Benchmark for pyrochlore Sc2Mn2O7

Lattice constant a. Experiment gives 9.597 Å (powder X-ray diffraction) and 9.586 Å. Calculations give 9.702 Å with PBE+U, 9.552 Å with hybrid DFT (HSE06) and 9.576 Å with DFT (r2SCAN).

Curie-Weiss temperature. Measurements give 77 K. Calculations give 88 K with r²SCAN+U.